First-principles data

crystal	space group	case	theory	remark	result	observed
FeS	Pnma	-	r2SCAN meta-GGA	-	near-Fermi-level density of states (DOS, window half-width ≈ 0.2 eV) 0.633 states/eV per atom	-
TaW₂	Fmmm	(001) slab, 20.3 Å slab	r2SCAN meta-GGA	-	near-Fermi-level density of states (DOS, window half-width ≈ 0.2 eV) 0.519 states/eV per atom	-
wurtzite ZnS	-	(112̄0) slab, 5.8 Å slab	PET-OMAD-S (machine-learned potential)	-	surface energy per unit area 0.49 J/m^2	-
chalcopyrite CuGaTe₂	-	(110) slab, 8.6 Å slab	HSE06 hybrid DFT	-	ionization energy 5.34 eV	-
HfTaC₂	P4/mmm	-	PET-MAD-S 1.6 (machine-learned potential)	-	isotropic shear modulus μ (Hill approximation) 158.6 GPa; aggregate Young's modulus Y (VRH) 390.2 GPa; C11 442.0 GPa; C12 205.2 GPa; C13 75.98 GPa; C33 570.4 GPa	HfTaC2 (alloy, Fm-3m): Young's modulus = 523.8 GPa
CuIn2O4	Fd-3m	neutral In interstitial, 28-atom cell	DFT-LDA	-	total spin magnetic moment of the cell 0.901 Bohr magnetons; maximum local spin moment 0.339 Bohr magnetons	-
CaY2Te3Se	Pm	-	PET-OMat-S (machine-learned potential)	-	isotropic shear modulus μ (Hill approximation) 22.46 GPa; aggregate Young's modulus Y (VRH) 55.39 GPa; Γ-point frequency of the computational cell's topmost phonon branch 200.8 1/cm; formation energy referenced to the P2/m phases of CaY₂Te₄ and CaY₂Se₄ 7.068 meV per atom; isotropic Poisson ratio (VRH) 0.233; longitudinal sound speed in the polycrystalline material 3.639 km s⁻¹	-
TaNb₅C₆	P6̄	-	DFT (PBEsol)	-	lattice parameter along the a axis 5.254 Å; c lattice constant 5.984 Å	-
Bi2Sb2S3Te2Se	Cm	sheet, 1 layer	PBE+D3(BJ)	-	cleavage energy Ecl 0.46 J/m^2	-
In₂AlPAs₂	Cm	(010) slab, 4.2 Å slab	RPBE+D3	doubtful: it includes the strain energy of another functional's geometry	surface energy per unit area 0.59 J/m^2	-
chalcopyrite CuAlS₂	I4̄2d	(110) slab, 7.5 Å slab	DFT-LDA	-	theoretical band-gap energy 1.75 eV	bulk CuAlS2 (I-42d): band gap = 3.5 eV (optical absorption and thermoreflectance)
ordered Ga₀.₅Al₀.₅N	P3m1	-	DFT (PBE)	-	E_f -0.93 eV per atom	-
HfVNiSi₂	I4̄m2	(100) slab, 5.6 Å slab	DFT (PBEsol)	-	work function φ 4.27 eV	-
TaCo₂Ni	R3̄m	-	SevenNet-0 (machine-learned potential)	-	C44 48.24 GPa; Γ-point frequency of the computational cell's topmost phonon branch 253.8 1/cm; isotropic Poisson ratio (VRH) 0.401; longitudinal sound speed in the polycrystalline material 5.097 km s⁻¹; transverse elastic wave velocity in the polycrystal 2.077 km s⁻¹; Debye temperature from elastic constants 304.8 K	-
Co₂Al₅	P6₃/mmc	neutral missing Al atom (next to 6 Al and 6 Co), 28-atom host supercell, Al-rich regime	PET-MAD-S 1.6 (machine-learned potential)	-	formation enthalpy 2.09 eV	-
Mn	Fm3̄m	(110) slab, 8.7 Å slab	DFT (PBEsol)	doubtful	near-Fermi-level density of states (DOS, window half-width ≈ 0.2 eV) 1.530 states/eV per atom	-
B33 ZrNi	-	-	SCAN	-	near-Fermi-level density of states (DOS, window half-width ≈ 0.2 eV) 0.560 states/eV per atom; mean carrier speed at the Fermi energy 3.577 10⁵ m/s	-
rhombohedral Bi	R-3m	(0001) surface, 7.7 Å film	DFT (PBEsol)	doubtful: it includes the strain energy of another functional's geometry	surface energy per unit area 0.27 J/m^2	Bi (phase not stated): mean surface energy = 0.55 J/m² (523 K)
ordered Ge₁.₅Si₁.₅N₄	C2	neutral missing N atom (site 4 of 4), 28-atom host supercell	DFT (PBE)	doubtful	total spin magnetic moment of the cell 0.482 Bohr magnetons; maximum local spin moment 0.035 Bohr magnetons	-
Zr₂GeSiO₈	I4̄	neutral missing O atom (next to 1 Si), 24-atom supercell, elemental reference states	DFT (PBE)	doubtful: it includes the strain energy of another functional's geometry	formation enthalpy 5.41 eV	-
PdPt3	Pm-3m	Cd substituting for Pd, 25% Cd	r2SCAN+rVV10	doubtful	near-Fermi-level density of states (DOS, window half-width ≈ 0.4 eV) 1.246 states/eV per atom	-
ordered Al₀.₅Ga₀.₅Sb	P4̄m2	-	MACE-MPA-0 (machine-learned potential)	-	V/N 29.8 A^3/atom	-
Al2PSb	R3m	neutral P-on-Al antisite (next to 1 P and 3 Sb), 28-atom cell, from the pure elements	PET-OMat-S (machine-learned potential)	-	formation enthalpy 1.67 eV	-
rutile GeO2	P42/mnm	(101) surface, 4.8 Å film	TPSS	-	ionization energy 8.20 eV	-
Cd₆S₃TeSe₂	P31m	(101̄0) slab, 13.0 Å slab	r2SCAN meta-GGA	doubtful: it includes the strain energy of another functional's geometry	surface energy per unit area 0.33 J/m^2	-
In₂AlGaP₄	Cm	(010) slab, 10.1 Å slab	PBE0@PBE	-	theoretical Eg (direct) 2.805 eV	-
yuanjiangite (AuSn)	-	-	DFT-LDA	-	lattice parameter along the a axis 4.299 Å; c lattice constant 5.505 Å	a = 4.32 Å (NiAs type)
α-cristobalite SiO₂	-	(001) slab, 8.8 Å slab	DFT (PBE)	-	E_vac − E_CBM 4.57 eV	SiO2 (amorphous): electron affinity = 0.9 eV (298 K)
Al2PAs	P3m1	neutral P vacancy, 36-atom cell, from the pure elements	PBE+rVV10L	doubtful: it includes the strain energy of another functional's geometry	formation enthalpy 3.86 eV	-
AuCu₂	P3̄m1	(112̄0) slab, 5.4 Å slab	PBE+D3(BJ)	doubtful: it includes the strain energy of another functional's geometry	surface energy per unit area 1.90 J/m^2	-
CeNi₂GaAs	I4mm	(100) slab, 8.1 Å slab	r2SCAN meta-GGA	-	theoretical band-gap energy 0.00 eV	-
M'-type LuTaO₄	-	-	BLYP	doubtful: it relaxed to a cell whose proportions differ from the given one's by over 8%	E_f -3.53 eV per atom	-